DFT results

ClCo2Cs2S2 (I4/mmm, #139)
functional: r²SCAN+rVV10
volume per atom: 23.9 Å³/atom

Tl2CoCl4 (Pnma)
functional: r²SCAN+U+rVV10
volume per atom: 28.0 Å³/atom

K2BaP6 (P6/mmm)
functional: r²SCAN+rVV10
volume per atom: 29.0 Å³/atom

BeFeH6Mg (P4/n, #85)
functional: DFT (r2SCAN)
volume per atom: 6.5 Å³/atom

Fe3SiTi2 (P6_3/mmc, #194)
functional: DFT (r2SCAN)
volume per atom: 12.9 Å³/atom

Cu3S4Sn (I-42m, #121)
functional: DFT (r2SCAN)
volume per atom: 19.2 Å³/atom

Ca5PdSn2 (Fmmm)
functional: DFT (r2SCAN)
volume per atom: 29.9 Å³/atom

K2MnO7P2 (Pmmn, #59)
functional: r²SCAN+U
volume per atom: 19.4 Å³/atom

tellurium dioxide (P-42_1m, #113)
functional: r²SCAN+D4
volume per atom: 17.1 Å³/atom
lab value: TeO2 (P41212): volume 14.66 Å³/atom (diffraction)

F6LuRb3 (P2_1/c, #14)
functional: DFT (r2SCAN)
volume per atom: 20.4 Å³/atom

KO12Sb3Zn4 (R3, #146)
functional: DFT (r2SCAN)
volume per atom: 12.5 Å³/atom
lab value: volume 12.44 Å³/atom (293 K, diffraction)

potassium oxide (Fd-3m, #227)
functional: hybrid DFT (HSE06)
volume per atom: 31.4 Å³/atom
lab value: K2O (Fm-3m): volume 22.22 Å³/atom (diffraction)